| Formula | Space group | System | Method | Remark | Mean atomic volume [Å^3/atom] | observed |
|---|---|---|---|---|---|---|
| ordered Rb0.25Li1.75O | P-43m | - | MACE-MPA-0 (machine-learned potential) | - | 10.8 | - |
| VSeBr | P21/m | - | r2SCAN+D3(BJ) | - | 23.0 | - |
| NiSiO3 | R-3 | -0.75% uniaxial strain along [0001] | PBEsol | - | 8.6 | - |
| La6Al2O (lanthanum aluminum oxide) | Fm-3m | -0.75% uniaxial strain along [110] | r2SCAN+SOC | - | 28.7 | - |
| InAl3Ga3P4Sb3 | Cm | - | r2SCAN | - | 24.5 | - |
| MgAt2 | P42/nmc | - | rVV10 | - | 43.3 | - |
| K2SrI4 (potassium strontium iodide) | C2/m | - | MS1 | - | 49.3 | - |
| Sc-Co-Al compound ScCo3Al2 | P4/mmm | - | SevenNet-0 (machine-learned potential) | - | 12.9 | - |
| Mg2PtO4 (magnesium platinum oxide) | Cmmm | - | MACE-MPA-0 (machine-learned potential) | - | 11.5 | - |
| PbWF6 (lead tungsten fluoride) | Fm-3m | - | rSCAN | - | 21.6 | - |
| MgNdPtGe2 (magnesium neodymium platinum germanide) | I-4m2 | - | HSE06 | - | 19.3 | - |
| Mg2HgZn3Se6 (magnesium mercury zinc selenide) | P3m1 | - | PBEsol | - | 24.6 | - |
| Mo-Ir compound MoIr | P4/mmm | - | SCAN | - | 14.4 | MoIr (Pmma): volume = 14.64 Å³/atom (diffraction) |
| ZrTiCo2Cu2In2 | P-4m2 | +0.8% biaxial strain in the (110) plane | PBEsol | - | 14.8 | - |
| Zr4CN3 | R-3m | - | LDA | - | 11.8 | - |
| WAlS4 (tungsten aluminum sulfide) | C2/m | - | r2SCAN | - | 19.0 | - |
| Cd4Hg2SSe5 | P3m1 | - | r2SCAN | - | 28.5 | - |
| h-BN | P63/mmc | -1.2% biaxial strain in the (0001) plane | rev-vdW-DF2 | - | 8.7 | unstrained BN (P63/mmc): volume = 9.04 Å³/atom (diffraction) |
| Cd3BeS2Se2 | R3m | - | r2SCAN | - | 24.1 | - |
| Ba2GeS4 | P21/m | - | r2SCAN | - | 28.1 | Ba2GeS4 (Pnma): volume = 26.92 Å³/atom (diffraction) |
| Hf-Pd-Ag compound Hf2PdAg | Fm-3m | - | r2SCAN+rVV10 | - | 18.6 | - |
| GdYMn2Fe2Si4 | C222 | - | SevenNet-l3i5 (machine-learned potential) | - | 15.5 | - |
| Na2BiInS4 (sodium bismuth indium sulfide) | P2/m | - | r2SCAN+rVV10+SOC | - | 22.2 | - |
| Ti2Si (titanium silicide) | P4/nmm | - | PET-OMat-S (machine-learned potential) | - | 15.8 | - |
| Y-Ru-Ir compound YRuIr | Imma | -1.5% biaxial strain in the (001) plane | PET-OMAD-S (machine-learned potential) | - | 17.1 | - |
| Mn-Ni compound MnNi2 | Fd-3m | - | PBEsol | not the ground state | 11.7 | - |
| SrCaO2 | P4/mmm | - | r2SCAN | - | 15.7 | - |
| AgS2 | Pa-3 | - | PET-OMAD-S (machine-learned potential) | - | 18.9 | - |
| Ca-Pt-Cu compound Ca2PtCu3 | R-3m | - | PET-OMat-S (machine-learned potential) | - | 17.6 | - |
| Ca-Zn-In compound Ca2ZnIn3 | Cm | - | r2SCAN | - | 25.4 | - |
| BaTa2P2 (barium tantalum phosphide) | I4/mmm | - | PET-OMat-S (machine-learned potential) | - | 22.3 | - |
| SrCaRh2Ge2 | P4mm | - | PBEsol | - | 21.2 | - |